{"compound": "Ta2Zr3Al", "space_group": "R32", "method": "GGA-PBEsol", "volumetric mass density [g/cm3]": 9.421, "mean nearest-neighbour (NN) spacing [angstrom]": 2.993, "lattice parameter a [angstrom]": 5.199, "c lattice constant [angstrom]": 14.97, "mean distance between the tantalum site and the 12 closest atoms [angstrom]": 3.021}
{"compound": "LiLaVAs2", "space_group": "Pmmm", "system": "spins ferromagnetic", "method": "r²SCAN", "remark": "doubtful: it includes the strain energy of another functional's geometry", "formation energy from the elements [eV per atom]": -0.86}
{"compound": "MoSe2", "system": "nanosheet, biaxial in-plane strain ε = +2%", "method": "DFT-LDA", "ionization potential [eV]": 5.67}
{"compound": "Li2La2Ti3O10", "space_group": "I4/mmm", "system": "at 12 GPa", "method": "GGA-PBEsol", "relative change in volume ΔV/V_0 [%]": -9.271}
{"compound": "IOY", "space_group": "P4/nmm", "method": "PBE+D3(BJ)", "CBM effective mass [mₑ]": 1.59}
{"compound": "AuHgSn8", "space_group": "C222", "system": "uniaxially strained by +1.6% along [100], zero transverse strain", "method": "vdW-DF2", "remark": "doubtful", "density of electronic states g(E) within roughly 0.2 eV on either side of the Fermi level [states/eV per atom]": 0.516}
{"compound": "CoNi4Si10", "space_group": "R-3m", "system": "-1.5% axial strain in the [0001] direction", "method": "r²SCAN", "density of electronic states g(E) within roughly 0.4 eV on either side of the Fermi level [states/eV per atom]": 0.195, "strain energy per atom [meV/atom]": 2.732, "uniaxial tensile stress (negative in compression) [GPa]": -4.645}
{"compound": "O6SnSr2Ti", "space_group": "P4/mmm", "system": "at 4 gigapascals", "method": "rev-vdW-DF2", "calculated energy gap [eV]": 2.98}
{"compound": "CuOScTe", "space_group": "Pmm2", "system": "+2% (001) biaxial strain", "method": "GGA-PBEsol", "distance from tellurium to the furthest atom in its first coordination sphere [angstrom]": 2.552, "ε_⊥ (normal to the (001) plane) [%]": -1.869}
{"compound": "Föppl-structure LiO", "observed": "optical gap = 3.0 eV (powder, 295 K, UV/Vis diffuse reflectance)", "method": "PBE0", "calculated energy gap [eV]": 5.15}
{"compound": "O6Pb2TiZr", "space_group": "P4/mmm", "system": "at 12 gigapascals", "method": "GGA-PBE", "hole eff. mass (directional harmonic avg.) [mₑ]": 0.429}
{"compound": "S8Ti3Zr", "space_group": "C222", "system": "-1% (001) biaxial strain", "method": "r²SCAN", "lattice parameter a [angstrom]": 6.850, "unit cell dimension b [angstrom]": 10.45, "c lattice constant [angstrom]": 6.978, "volumetric mass density [g/cm3]": 3.268, "mean nearest-neighbour (NN) spacing [angstrom]": 2.411, "shortest Zr nearest-neighbour distance [angstrom]": 2.512}
{"compound": "O2Sb", "space_group": "P4_2/mnm", "method": "GGA-PBE", "density of electronic states g(E) within roughly 0.2 eV on either side of the Fermi level [states/eV per atom]": 0.334, "energy difference ΔE with respect to the C2/c phase [meV/atom]": 119.7}
{"compound": "Br3ClK4", "space_group": "Im-3m", "method": "GGA-PBEsol", "hole eff. mass (directional harmonic avg.) [mₑ]": 1.023, "Voigt–Reuss–Hill shear modulus [GPa]": 10.02, "Young's modulus (Voigt–Reuss–Hill average) [GPa]": 25.59, "elastic constant C11 [GPa]": 45.83, "elastic constant C12 [GPa]": 5.83}
{"compound": "Sn4Ge3Si5", "space_group": "Cm", "system": "+1% biaxial strain in the (010) plane", "method": "revPBE", "density of electronic states g(E) within roughly 0.4 eV on either side of the Fermi level [states/eV per atom]": 0.065, "strain energy per atom [meV/atom]": 2.012, "direction-averaged in-plane stress σ_ip (positive for tension) [GPa]": 1.055}
{"compound": "Ba3Hf2O9Zr", "space_group": "P4/mmm", "method": "MACE-MPA-0 (machine-learned potential)", "Voigt–Reuss–Hill shear modulus [GPa]": 92.83, "Young's modulus (Voigt–Reuss–Hill average) [GPa]": 232.4, "elastic constant C11 [GPa]": 296.3, "elastic constant C12 [GPa]": 86.28, "elastic constant C13 [GPa]": 85.82, "elastic constant C33 [GPa]": 295.8}
{"compound": "cubic GeTe", "observed": "volume = 26.81 Å³/atom (diffraction)", "method": "DFT-LDA", "volume [Å3/atom]": 25.2}
{"compound": "2H-GaSb", "observed": "GaSb (zincblende, F-43m): density = 5.6 g/cm³ (300 K)", "method": "GGA-PBEsol", "lattice parameter a [angstrom]": 4.309, "c lattice constant [angstrom]": 7.103, "volumetric mass density [g/cm3]": 5.568, "mean nearest-neighbour (NN) spacing [angstrom]": 2.644}
{"compound": "Ag3NO4", "space_group": "P-43n", "method": "MACE-MPA-0 (machine-learned potential)", "volume [Å3/atom]": 12.9}
{"compound": "I2Mg", "system": "nanosheet, uniaxial strain of +1.6% in the sheet plane, transverse to the shortest primitive vector", "method": "GGA-PBEsol", "strain energy per atom [meV/atom]": 1.062, "2D uniaxial stress σ (positive in tension) [N/m]": 0.444}
{"compound": "ScMn6Sn3Si3", "space_group": "P-6m2", "system": "+1.2% biaxial strain in the (0001) plane", "method": "GGA-PBEsol", "lattice parameter a [angstrom]": 5.153, "c lattice constant [angstrom]": 8.462, "volumetric mass density [g/cm3]": 6.954, "mean nearest-neighbour (NN) spacing [angstrom]": 2.572, "shortest Mn nearest-neighbour distance [angstrom]": 2.504, "distance from manganese to the furthest atom in its first coordination sphere [angstrom]": 2.669}
{"compound": "SbTaO4", "space_group": "Cmmm", "method": "revPBE", "CBM effective mass [mₑ]": 0.42}
{"compound": "Mo2Nb2W", "space_group": "R-3m", "system": "-2% (0001) biaxial strain", "method": "GGA-PBEsol", "volume [Å3/atom]": 15.9}
{"compound": "Ga2PSb", "space_group": "P3m1", "method": "GGA-PBEsol", "bulk elastic modulus [GPa]": 62}
{"compound": "rutile HfO2", "space_group": "P42/mnm", "method": "DFT-LDA", "remark": "doubtful", "mean nearest-neighbour (NN) spacing [angstrom]": 2.060, "lattice parameter a [angstrom]": 4.777, "mean distance between the hafnium site and the 6 closest atoms [angstrom]": 2.063}
{"compound": "zinc-blende CdSe", "space_group": "F-43m", "system": "+3% uniaxial strain along [001]", "observed": "unstrained CdSe (P63mc): volume = 28.05 Å³/atom (diffraction)", "method": "bond-order (force field)", "volume [Å3/atom]": 27.8}
{"compound": "Ba2ZrTiO6", "space_group": "P4mm", "observed": "Ba2ZrTiO6 (alloy, Pm-3m): band gap = 3.3 eV (diffuse reflectance)", "method": "MS2", "calculated energy gap [eV]": 2.74}
{"compound": "AgIn2LiTe4", "space_group": "I-4", "method": "GGA-PBEsol", "bulk elastic modulus [GPa]": 33}
{"compound": "CoW", "space_group": "Pm-3m", "method": "r²SCAN", "magnetic moment [μB/atom]": 0.00}
{"compound": "AlInSb2", "space_group": "Cm", "system": "at the lattice parameters of InGaSb2", "method": "GGA-PBE", "density of electronic states g(E) within roughly 0.2 eV on either side of the Fermi level [states/eV per atom]": 0.441}
{"compound": "MgZn2Se3", "space_group": "Pmm2", "method": "HSE06@PBE", "calculated energy gap [eV]": 2.46}
{"compound": "SiC", "space_group": "Pm", "system": "on the lattice of GeC", "method": "r²SCAN", "density of electronic states g(E) within roughly 0.2 eV on either side of the Fermi level [states/eV per atom]": 0.222}